With PBEsol, we obtain for Ni (Fm-3m) a unit-cell parameter a of 3.463 Å, a mass density of 9.387 g/cm^3, a mean distance to the closest neighbouring atom of 2.449 Å and a shortest interatomic distance d_min of 2.449 Å. In experiments on it, a = 3.524 Å (face-centered cubic, 300 K) and the density is 8.91 g/cm³ (fcc, 298 K).
With r2SCAN, we obtain for the Li_Zn defect in β-brass (CuZn) (with 6.25% lithium) a unit-cell parameter a of 2.921 Å, an average distance from the impurity site to the 8 nearest atoms of 2.540 Å and a relative change in volume per atom of -0.198 %.
With PBEsol, we obtain for AuCo2Sn (P-6m2) a unit-cell parameter a of 3.994 Å and a lattice parameter c of 4.679 Å.
With PBE, we obtain for NaLuO2 (I41/amd) a unit-cell parameter a of 4.532 Å and a lattice parameter c of 10.05 Å.
Calculations on WMoGe2Si2 (Amm2) with PBE yield a unit-cell parameter a of 4.642 Å, a lattice parameter b of 4.650 Å, a lattice parameter c of 8.071 Å, a mass density of 9.174 g/cm^3, a mean distance to the closest neighbouring atom of 2.644 Å and an average distance from W to its 10 nearest neighbors of 2.681 Å.
With PBEsol, we obtain for Ni substituting for Co in Ir3Co3Al2 (P-6m2) (16.7% Ni) a unit-cell parameter a of 5.339 Å, a lattice parameter c of 4.105 Å, an average distance from the impurity site to the 12 nearest atoms of 2.616 Å and a relative change in volume per atom of 0.185 %.
Calculations on MgNiF4 (Cmmm) with PBEsol yield a unit-cell parameter a of 6.517 Å, a lattice parameter b of 6.567 Å, a lattice parameter c of 3.065 Å, a mass density of 4.026 g/cm^3, a mean distance to the closest neighbouring atom of 1.989 Å and an average distance from Ni to its 6 nearest neighbors of 1.999 Å.
With PBE+D3(BJ), we obtain for ordered SnS1.5Se0.5 (P3m1) (ε_biaxial = -1%, strain plane (0001)) a unit-cell parameter a of 3.669 Å and a lattice parameter c of 11.79 Å.
With PBE, we obtain for HfTiSi2C4 (P3m1) a unit-cell parameter a of 3.251 Å, a lattice parameter c of 10.95 Å, a mass density of 5.477 g/cm^3, a mean distance to the closest neighbouring atom of 1.959 Å and a shortest interatomic distance d_min of 1.902 Å.
With r2SCAN, we obtain for the Hf_Ti defect in Zr3Ti2Si3 (P63/mcm) (with 12.5% hafnium) a unit-cell parameter a of 7.812 Å, a lattice parameter c of 5.354 Å, an average distance from the impurity site to the 8 nearest atoms of 2.767 Å and a relative change in volume per atom of 0.987 %.
With PBE, we obtain for the As_Se defect (next to 1 Mo and 2 Ta) in a sheet of TaMoSe4 (1 out of 24) a unit-cell parameter a of 3.401 Å, a lattice parameter b of 5.896 Å, a thickness t measured between outermost atomic centres of 3.548 Å, an average distance from the impurity site to the 3 nearest atoms of 2.587 Å and a relative change in area per atom of -0.312 %.
Calculations on Zr4Co7Si6 (Im-3m) with r2SCAN yield a unit-cell parameter a of 7.693 Å.
With PBEsol, we obtain for a 2D form of Bi3SbSe2Te4 a unit-cell parameter a of 4.234 Å, a lattice parameter b of 7.349 Å and a thickness t measured between outermost atomic centres of 7.349 Å.
With rev-vdW-DF2, we obtain for WMoS3Se (R3m) (-1.5% biaxial strain in the (0001) plane, indexed on the ordered cell) a unit-cell parameter a of 3.157 Å and a lattice parameter c of 37.81 Å.
Calculations on the Ta_Nb defect in R-Nb2O5 (1 out of 8) with PBEsol yield a unit-cell parameter a of 12.89 Å, a lattice parameter b of 3.822 Å, a lattice parameter c of 3.937 Å, an average distance from the impurity site to the 6 nearest atoms of 1.999 Å and a relative change in volume per atom of -0.069 %.
Calculations on Al substituting for Si in La3Si2 (P4/mbm) (1 in 12) with PBEsol yield a unit-cell parameter a of 7.838 Å, a lattice parameter c of 4.390 Å, a mean distance between the dopant and the closest atom of 2.508 Å and a relative change in volume per atom of 0.766 %.